compound & space group & case & theory & remark & result & observed \\
\hline
ZrTaW2Ge2 & P4mm & - & r2SCAN & - & cell volume per atom 17.0 Å^3/atom & - \\
GdCuOSe & P4/nmm, tetragonal & +1.5% strain applied along the [100] axis & MACE-MPA-0 (machine-learned potential) & - & E(ε) − E(0) 1.488 meV per atom; stress along the uniaxial loading direction (positive for tension) 1.842 GPa & - \\
Nb3CrC4 & Pm-3m & - & LAK & - & theoretical band gap 0.00 eV & - \\
Ga₃AlSb₃N & Pmm2, orthorhombic & - & WC & - & formation enthalpy -0.12 eV per atom & - \\
Nb2Mo3 & C2/m & - & BLYP & - & N(E) within ~0.2 eV of EF 0.617 states/eV per atom & - \\
AcAg₂BS₄ & I222, orthorhombic & -3.6% strain along [100], no Poisson relaxation & HSE06 & - & lowest optical phonon frequency at Γ (imaginary shown as negative) 31.34 cm-1 & - \\
MnSnS4 & P2/m & +4.5% shear strain between [010] and [001] & MS-PBEl & - & N(E) within ~0.2 eV of EF 0.052 states/eV per atom; degree of spin polarisation around EF 24.27 %; highest spin moment of any atom 3.092 μB & - \\
HfTaIn4 & P4/mmm & +2% biaxial strain in the (001) plane & r2SCAN & - & N(E) within ~0.2 eV of EF 0.507 states/eV per atom; E(ε) − E(0) 9.255 meV per atom; average in-plane stress (tensile positive) 3.149 GPa & - \\
NbAuAl₂ intermetallic & P4/mmm, tetragonal & biaxial ε∥ = +1%, (100) plane & rMS-RPBEl & - & N(E) within ~0.2 eV of EF 0.343 states/eV per atom; average vF 4.869 10⁵ m/s; E(ε) − E(0) 2.189 meV per atom; average in-plane stress (tensile positive) 2.230 GPa & - \\
AgGaGeSe₄ & I4̄, tetragonal & +2.4% strain applied along the [100] axis & SCAN+rVV10 & - & E(ε) − E(0) 1.549 meV per atom; stress along the uniaxial loading direction (positive for tension) 0.818 GPa & - \\
L10 CoPt & P4/mmm & - & r2SCAN & - & cell volume per atom 13.4 Å^3/atom & volume 13.34 Å³/atom (diffraction) \\
lithium strontium thallium chloride LiSrTlCl₆ & P312, trigonal & - & PBEsol & - & bulk modulus 20 GPa & - \\
Cd₃MgSSe₃ & Pm, monoclinic & - & r2SCAN & - & average nearest-neighbor distance around Cd (CN = 4) 2.630 Å & - \\
SrLi₂SiSSe₃ & Cm, monoclinic & - & r2SCAN & - & cell volume per atom 22.9 Å^3/atom & - \\
Fe₂CrCSn & P4/mmm, tetragonal & -1.5% strain applied along the [001] axis & r2SCAN & - & lowest optical phonon frequency at Γ (imaginary shown as negative) 158.5 cm-1 & - \\
half-Heusler LiAlGe & - & - & HSE06 & - & theoretical smallest direct gap 2.128 eV & - \\
magnesium pyrovanadate & C2/m, monoclinic & - & EV93 & - & mean electronic dielectric constant ε∞ 4.122; long-wavelength index of refraction (isotropic average) 2.030 & - \\
magnesium thorium nitride MgThN₂ & Pmmn, orthorhombic & - & PBEsol & doubtful & static dielectric constant ε0 23.1 & - \\
Sr₄Pd₄SbAs₃ & Imm2, orthorhombic & - & PBEsol & - & formation enthalpy -0.94 eV per atom & - \\
LaFe₂Al intermetallic & R3̄m, rhombohedral & - & PBEsol & - & lowest optical phonon frequency at Γ (imaginary shown as negative) 95.56 cm-1 & - \\
strontium gold phosphide SrAu₄P₂ & R3̄m, rhombohedral & - & HSE06 & - & cell volume per atom 19.9 Å^3/atom & - \\
iridium gallium boride Ir₃Ga₂B & Pmm2, orthorhombic & - & r2SCAN & - & cell volume per atom 13.2 Å^3/atom & - \\
TaNbW₂ intermetallic & Fm3̄m, cubic & - & PET-OMAD-S (machine-learned potential) & without LO-TO splitting & highest Γ-point phonon frequency 227 cm-1 & - \\
Si5C & P3m1 & +0.8% biaxial strain in the (0001) plane & MACE-MPA-0 (machine-learned potential) & - & lowest optical phonon frequency at Γ (imaginary shown as negative) 97.60 cm-1 & - \\